DFT results

Calculations on Al5N3PSb in R3m (on the lattice of Al5N3PAs) with OFR2 yield a near-Fermi-level density of states (DOS, window half-width ≈ 0.2 eV) of 0.170 states/eV per atom.
Calculations on Mn5Ga in Cmmm with DFT-PBEsol yield a near-Fermi-level density of states (DOS, window half-width ≈ 0.2 eV) of 0.990 states/eV per atom, a spin polarisation near the Fermi level of 38.67 %, an arithmetic mean of the Voigt and Reuss shear moduli of 100.9 GPa, a polycrystalline Young's modulus (Hill) of 263.2 GPa, a max. atomic spin moment ms of 2.636 μ_B and a Poisson's ratio (Voigt–Reuss–Hill average) of 0.305.
With rVV10, we obtain for SnTa2Te5Se in Cm a near-Fermi-level density of states (DOS, window half-width ≈ 0.2 eV) of 0.456 states/eV per atom.
With OFR2, we obtain for Ta5V4Co in P4/mmm (in the Ta5Mn4Co lattice) a near-Fermi-level density of states (DOS, window half-width ≈ 0.2 eV) of 1.193 states/eV per atom.
Calculations on SrZnSn in P-6m2 with DFT-PBEsol yield a near-Fermi-level density of states (DOS, window half-width ≈ 0.2 eV) of 0.441 states/eV per atom.
Calculations on Ca2RuZnO6 in I4/m with r²SCAN+D3(BJ)-ATM yield a near-Fermi-level density of states (DOS, window half-width ≈ 0.2 eV) of 0.243 states/eV per atom, a spin polarisation near the Fermi level of 99.99 % and a max. atomic spin moment ms of 1.208 μ_B.
With DFT-PBEsol, we obtain for Zr5In in Cmmm (on the lattice of Ti5In) a near-Fermi-level density of states (DOS, window half-width ≈ 0.2 eV) of 0.899 states/eV per atom.
Calculations on Sr4PdAu3 in Pmm2 (-0.75% uniaxial strain along [001]) with DFT-PBEsol (remark: doubtful) yield a near-Fermi-level density of states (DOS, window half-width ≈ 0.2 eV) of 0.478 states/eV per atom.
Calculations on Pt4AgPdGe2 in Cm with DFT (LDA) yield a near-Fermi-level density of states (DOS, window half-width ≈ 0.2 eV) of 0.388 states/eV per atom.
Calculations on CaLaIr4As4 in P4/mmm with DFT (LDA) yield a near-Fermi-level density of states (DOS, window half-width ≈ 0.2 eV) of 0.523 states/eV per atom.
Calculations on dinickel boride in I4/mcm with AM05 yield a near-Fermi-level density of states (DOS, window half-width ≈ 0.2 eV) of 0.617 states/eV per atom.
Calculations on In4SbSe3 in I4/mmm (+1% isotropic strain within the (001) plane) with DFT (LDA) yield a near-Fermi-level density of states (DOS, window half-width ≈ 0.2 eV) of 0.367 states/eV per atom.
With DFT-r2SCAN, we obtain for ordered PtCdSe0.5Te1.5 in I4/mmm a near-Fermi-level density of states (DOS, window half-width ≈ 0.2 eV) of 0.410 states/eV per atom.
With LAK, we obtain for B11 TiAg in P4/nmm (-1.6% uniaxial strain along [110]) (remark: doubtful) a near-Fermi-level density of states (DOS, window half-width ≈ 0.2 eV) of 0.379 states/eV per atom and a mean magnitude of the group velocity on the Fermi surface of 4.323 10⁵ m/s.
With rSCAN, we obtain for Ba2IrO4 in I4/mmm (under biaxial strain of +2% in the (001) plane, other dimensions fixed) a near-Fermi-level density of states (DOS, window half-width ≈ 0.2 eV) of 0.578 states/eV per atom.
Calculations on Pd2Co3In3 in P-62m with optPBE-vdW yield a near-Fermi-level density of states (DOS, window half-width ≈ 0.2 eV) of 1.026 states/eV per atom, a spin polarisation near the Fermi level of -65.59 % and a max. atomic spin moment ms of 1.395 μ_B.
With BLYP, we obtain for marcasite rhodium pernitride (-0.8% [010] uniaxial strain) a near-Fermi-level density of states (DOS, window half-width ≈ 0.2 eV) of 0.552 states/eV per atom.
When FePt (P4/mmm) is measured, the ordered moment is 2.8 μB (for Fe, by neutron diffraction, on a bulk sample). With DFT-HSE06, we obtain for fct iron platinum a near-Fermi-level density of states (DOS, window half-width ≈ 0.2 eV) of 0.355 states/eV per atom, a spin polarisation near the Fermi level of -43.03 % and a max. atomic spin moment ms of 3.372 μ_B.
With DFT-HSE06, we obtain for LaNi2Ga in P63/mmc a near-Fermi-level density of states (DOS, window half-width ≈ 0.2 eV) of 0.548 states/eV per atom.
Calculations on Hf7Mo in P4/mmm with DFT-HSE06 yield a near-Fermi-level density of states (DOS, window half-width ≈ 0.2 eV) of 1.064 states/eV per atom.
Calculations on TiPt2S3Se3 in P3m1 (under biaxial strain of +1.6% in the (0001) plane, other dimensions fixed) with rev-vdW-DF2 yield a near-Fermi-level density of states (DOS, window half-width ≈ 0.2 eV) of 0.207 states/eV per atom, an E_strain of 5.556 meV atom⁻¹ and an average in-plane normal stress (+ tensile, − compressive) of 2.844 GPa.
With DFT-PBEsol, we obtain for PdCu2Al3 in P4/mmm a near-Fermi-level density of states (DOS, window half-width ≈ 0.2 eV) of 0.243 states/eV per atom.
Calculations on NbVF6 in Fm-3m with MS0 (remark: not the ground state) yield a near-Fermi-level density of states (DOS, window half-width ≈ 0.2 eV) of 0.878 states/eV per atom, a spin polarisation near the Fermi level of -95.32 % and a max. atomic spin moment ms of 2.595 μ_B.
Calculations on TiRhPdGa in F-43m with OFR2 yield a near-Fermi-level density of states (DOS, window half-width ≈ 0.2 eV) of 0.813 states/eV per atom and a mean magnitude of the group velocity on the Fermi surface of 2.841 10⁵ m/s.
With DFT-PBEsol, we obtain for Cd2PbSiAs4 in I-42m a near-Fermi-level density of states (DOS, window half-width ≈ 0.2 eV) of 0.200 states/eV per atom.
Calculations on TiOsFeAl in F-43m with SCAN+rVV10 yield a near-Fermi-level density of states (DOS, window half-width ≈ 0.2 eV) of 0.697 states/eV per atom, a mean magnitude of the group velocity on the Fermi surface of 2.828 10⁵ m/s, a spin polarisation near the Fermi level of -76.62 % and a max. atomic spin moment ms of 1.118 μ_B.
Calculations on TiZrTaSe6 in P3m1 (-3% biaxial strain in the (0001) plane) with DFT-HSE06 yield a near-Fermi-level density of states (DOS, window half-width ≈ 0.2 eV) of 0.271 states/eV per atom.
With DFT-r2SCAN, we obtain for LaAu5 in P6/mmm a near-Fermi-level density of states (DOS, window half-width ≈ 0.2 eV) of 0.458 states/eV per atom, an arithmetic mean of the Voigt and Reuss shear moduli of 27.84 GPa, a polycrystalline Young's modulus (Hill) of 77.55 GPa, a c11 of 168.7 GPa, a c12 of 100.5 GPa and a c13 of 93.08 GPa.
Calculations on MgIn2 in I4/mmm with LDA (VWN) yield a near-Fermi-level density of states (DOS, window half-width ≈ 0.2 eV) of 0.436 states/eV per atom and a mean magnitude of the group velocity on the Fermi surface of 10.94 10⁵ m/s.
With DFT-PBEsol, we obtain for Mn3CoIn4 in P4/mmm a near-Fermi-level density of states (DOS, window half-width ≈ 0.2 eV) of 0.660 states/eV per atom, a spin polarisation near the Fermi level of -19.74 % and a max. atomic spin moment ms of 2.935 μ_B.
Calculations on Hf2CAs in P63/mmc (-1% isotropic strain within the (0001) plane) with v2-sregTM yield a near-Fermi-level density of states (DOS, window half-width ≈ 0.2 eV) of 0.491 states/eV per atom.
Calculations on BaIr2BAs in I4mm ([110]–[001] shear strain: +5.4%) with DFT-PBEsol yield a near-Fermi-level density of states (DOS, window half-width ≈ 0.2 eV) of 0.275 states/eV per atom, an E_strain of 7.370 meV atom⁻¹ and a shearing stress (τ) of 2.316 GPa.